scandium sesquitelluride (R-3c, #167)
functional: PET-OMAD-S (machine-learned potential)
arithmetic mean of the Voigt and Reuss shear moduli: 24.21 GPa
VRH Young's modulus: 61.77 GPa
stiffness matrix element C11: 69.81 GPa
stiffness matrix element C12: 25.90 GPa
stiffness matrix element C13: 36.34 GPa
stiffness matrix element C33: 80.87 GPa

HfZrS2Te2 (P-3m1), +0.5% biaxial strain in the (0001) plane
functional: DFT-r2SCAN
electronic density of states near the Fermi level (within about 0.2 eV): 0.267 states/eV per atom

WCuAl4 (P4/mmm)
functional: EAM (force field)
remark: doubtful: it relaxed to a cell whose proportions differ from the given one's by over 8%; without LO-TO splitting
highest Γ-point phonon frequency: 278 cm-1

hafnium digermanide (Fddd, #70)
functional: DFT-PBEsol
mean atomic volume: 17.2 A^3/atom
experimental value: HfGe2 (Cmcm): volume 18.03 Å³/atom (diffraction)

MgCaSrS3 (C2/c, #15), cell parameters taken from SrCaMgSe3
functional: DFT-r2SCAN
lowest optical-branch frequency at the BZ center (negative for an imaginary mode): -143.7 cm-1

MgY2Ag (P4/mmm)
functional: DFT-r2SCAN
ρλ figure of merit for basal-plane transport: 13.27 10⁻¹⁶ Ω m²
ρ × λ parallel to the c axis: 18.17 10⁻¹⁶ Ω m²

SnGeSi (P3m1, #156), (0001) plane strained biaxially by +2%, remaining dimensions unchanged
functional: GFN1-xTB (tight binding)
remark: without LO-TO splitting
highest Γ-point phonon frequency: 420 cm-1

NiAlH6 (R-3)
functional: DFT-r2SCAN
B0: 31 GPa

NbYP2 (R-3m, #166)
functional: DFT-r2SCAN
ΔHf: -1.29 eV atom⁻¹

AlCdZnNaSe3S (P1, #1)
functional: r2SCAN+D4
remark: doubtful: it includes the strain energy of another functional's geometry
E_mix (ref. NaCd2AlSe3S and NaZn2AlSe3S, both Cm): -4.731 meV/atom

Hf2SiB6 (P6/mmm, #191)
functional: DFT-PBEsol
B0: 202 GPa

RhReZr2 (P4/mmm, #123), cell parameters taken from Zr2FeRh
functional: LAK
remark: doubtful
Fermi-surface average of vF: 4.918 10⁵ m/s

In4PN2Sb (P-4m2)
functional: optB88-vdW
computed Eg: 0.00 eV

Cs2ZrCl6 (P-3m1)
functional: HSE12+SOC
stiffness matrix element C33: 13.53 GPa
stiffness matrix element C44: 2.02 GPa
Poisson's ratio (Voigt–Reuss–Hill average): 0.303
longitudinal wave speed cL in a polycrystal: 2.184 km s⁻¹
shear sound speed (polycrystalline): 1.161 km s⁻¹
Debye temperature derived from elastic moduli: 120.8 K

Nb3HfSe6 (R-3, #148)
functional: DFT (LDA)
ΔHf: -0.87 eV atom⁻¹

InAg2BS4 (I-4, #82)
functional: MVS
conduction-band effective mass: 0.24 mₑ

Sc3Sb2S (Immm), on the lattice of Sc3As2S
functional: SOGGA11
electronic density of states near the Fermi level (within about 0.2 eV): 0.334 states/eV per atom

KCoO2 (P4/nmm), +1% biaxial strain in the (001) plane
functional: DFT-PBEsol
remark: not the ground state
mean atomic volume: 14.3 A^3/atom
experimental value: unstrained KCoO2 (P4/nmm): volume 14.36 Å³/atom (diffraction)

B3 strontium monotelluride
functional: DFT-HSE06
remark: doubtful: it includes the strain energy of another functional's geometry
ΔHf: -1.66 eV atom⁻¹

GaSc5N6 (P2/m, #10)
functional: DFT-HSE06
ΔHf: -1.73 eV atom⁻¹

cadmium gallium sulfide (I-4, #82), cell parameters taken from CoGa2S4
functional: HISS
computed Eg: 4.09 eV
experimental value: unstrained CdGa2S4 (I-4): band gap 3.58 eV (300 K)

NiFeMn2 (Pmm2, #25)
functional: SG4
mean atomic volume: 10.2 A^3/atom

Sc3As2S (Immm, #71), 5 GPa
functional: MS-B86bl
electronic density of states near the Fermi level (within about 0.2 eV): 0.269 states/eV per atom

rocksalt strontium monoxide (Fm-3m, #225), [001] axis strained uniaxially by +2.25%
functional: mBEEF
E(ε) − E(0): 3.177 meV/atom
uniaxial stress (tension positive): 2.821 GPa

silver thioaluminate (P3m1, #156), ε_biax = -0.75% in the (11-20) plane
functional: PET-OMAD-S (machine-learned potential)
E(ε) − E(0): 1.118 meV/atom
mean in-plane normal stress in the tension-positive convention: -1.302 GPa

zincblende beryllium telluride, under uniaxial strain of +1% in the [001] direction, other dimensions fixed
functional: DFT-HSE06
computed minimum direct energy gap: 4.481 eV
experimental value: unstrained BeTe (F-43m): smallest direct gap 4.1 eV (298 K)

ZrPd3Au2 (Cmmm), +2% biaxial strain in the (001) plane, other dimensions held
functional: EAM (force field)
remark: without LO-TO splitting
highest Γ-point phonon frequency: 182 cm-1

As3AlN3Sb (Cm, #8)
functional: DFT-r2SCAN
average As-site bond length (3 nearest neighbors): 2.259 Å

Hf3ZrO8 (P1)
functional: DFT-HSE06
remark: doubtful: it includes the strain energy of another functional's geometry
E_mix (ref. HfO2 and ZrO2, both Pca21): 0.363 meV/atom

ZnMg3CdSTe4 (Cm, #8)
functional: DFT-HSE06
computed Eg: 2.30 eV

TeSeO6 (R-3, #148), [0001] axis strained uniaxially by +1.2%
functional: PET-OMAD-S+D3(BJ) (machine-learned potential)
mean atomic volume: 10.6 A^3/atom

ordered Ga0.2Al0.8P (I-4, #82)
functional: r2SCAN+D3(BJ)
remark: doubtful: it includes the strain energy of another functional's geometry
ΔHf: -0.68 eV atom⁻¹